Simulation summary

* Na₃AgO₂ in Ibam: HSE06 theoretical minimum direct band gap 2.48 eV, theoretical fundamental gap including spin–orbit effects 2.26 eV, density 3.95 g/cm³, signed distance to the hull of all other phases (positive above) -19 meV/atom
* HgP₂ in P6₃/mmc: HSE06 theoretical minimum direct band gap 0.58 eV
* CaZn₃O₄ in Pm-3m: HSE06 theoretical minimum direct band gap 3.02 eV
* BaGeS3 in P21/c: HSE06 theoretical minimum direct band gap 3.62 eV
* Cs₂RbYF₆ in Fm-3m: r2SCAN theoretical minimum direct band gap 7.23 eV
* scheelite-type ZrGeO₄: HSE06 theoretical minimum direct band gap 5.98 eV, theoretical fundamental gap including spin–orbit effects 5.82 eV, density 6.07 g/cm³, signed distance to the hull of all other phases (positive above) -15 meV/atom
* Ti₃SnO₈ in P2: HSE06 theoretical minimum direct band gap 4.17 eV
* Y₃BiS₆ in P2₁/m: HSE06 theoretical minimum direct band gap 2.05 eV, theoretical fundamental gap including spin–orbit effects 1.77 eV
* Sr₃GeS₄ in Pmn2₁: HSE06 theoretical minimum direct band gap 2.75 eV, theoretical fundamental gap including spin–orbit effects 2.74 eV
* Ag2HgSiSeS3 in Cm: HSE06 theoretical minimum direct band gap 1.54 eV, theoretical fundamental gap including spin–orbit effects 1.34 eV, density 5.50 g/cm³, signed distance to the hull of all other phases (positive above) 26 meV/atom
* InGeTe in R-3m: r²SCANh theoretical minimum direct band gap 0.12 eV, density 5.44 g/cm³, signed distance to the hull of all other phases (positive above) 41 meV/atom
* BaSb₂O₆ in P-31m: HSE06 theoretical minimum direct band gap 4.94 eV
* Na2AuBi in Cmcm: HSE06 theoretical minimum direct band gap 0.67 eV, theoretical fundamental gap including spin–orbit effects 0.41 eV
* ordered Sr₀.₅Ca₀.₅CO₃ in Pmc2₁: HSE06 theoretical minimum direct band gap 6.85 eV, theoretical fundamental gap including spin–orbit effects 6.79 eV
* tetragonal BaCN₂: HSE06 theoretical minimum direct band gap 4.02 eV, theoretical fundamental gap including spin–orbit effects 3.81 eV, density 4.50 g/cm³, signed distance to the hull of all other phases (positive above) 31 meV/atom; vs measured: BaCN2 (orthorhombic, Pn21a or Pnma): density 3.11 g/cm³ (single crystal, X-ray density, X-ray diffraction)
* Rb₄HgSe₃ in Cc: HSE06 theoretical minimum direct band gap 2.49 eV, theoretical fundamental gap including spin–orbit effects 2.42 eV
* Sn2OF5 in C2/m: HSE06 theoretical minimum direct band gap 3.89 eV, theoretical fundamental gap including spin–orbit effects 3.27 eV
* NaMgBO₃ in C2/c: HSE06 theoretical minimum direct band gap 5.54 eV, density 2.94 g/cm³, signed distance to the hull of all other phases (positive above) 3 meV/atom
* KNaLaTaO₅ in P4/nmm: HSE06 theoretical minimum direct band gap 5.21 eV
* langasite-type Ba₃Zn₃(TeO₆)(PO₄)₂: HSE06 theoretical minimum direct band gap 5.08 eV, theoretical fundamental gap including spin–orbit effects 5.00 eV
* ZnWO₄ in P2/c: HSE06 theoretical minimum direct band gap 4.56 eV, density 7.85 g/cm³, signed distance to the hull of all other phases (positive above) 15 meV/atom; vs measured: density 7.872 g/cm³ (wolframite, 298 K, X-ray diffraction)
* cubic CoO in Fm-3m: HSE06 theoretical minimum direct band gap 4.22 eV
* double perovskite Ba2ScTaO6 in Fm-3m: HSE06 theoretical minimum direct band gap 4.68 eV; vs measured: band gap 4.66 eV (powder, diffuse reflectance)
* LuRhO₃ perovskite: r2SCAN theoretical minimum direct band gap 1.37 eV; vs measured: band gap 2.2 eV (perovskite, approximate value)
* AgGa₅Se₄S₄ in P-4: HSE06 theoretical minimum direct band gap 2.09 eV, theoretical fundamental gap including spin–orbit effects 2.00 eV
* ordered Cd₀.₂₅Zn₀.₇₅S in P-43m: HSE06 theoretical minimum direct band gap 2.99 eV; vs measured: Cd0.25Zn0.75S (alloy, P63mc): band gap 3.2 eV (film, optical absorption)
* Ga₈RhTa₇F₄₈ in P1: HSE06 theoretical minimum direct band gap 3.48 eV
* HgZr(AsO₄)₂ in C2/m: HSE06 theoretical minimum direct band gap 4.99 eV
* GeV₂O₆ in P-1: HSE06 theoretical minimum direct band gap 2.44 eV, density 4.83 g/cm³, signed distance to the hull of all other phases (positive above) 52 meV/atom
* SrMgAsF in P4/nmm: HSE06 theoretical minimum direct band gap 2.16 eV
* ferberite (FeWO₄) in P2/c: HSE06 theoretical minimum direct band gap 2.00 eV, theoretical fundamental gap including spin–orbit effects 1.97 eV
* 2H-LiNbSe2 in P63/mmc: HSE06 theoretical minimum direct band gap 1.75 eV, theoretical fundamental gap including spin–orbit effects 1.00 eV, density 5.99 g/cm³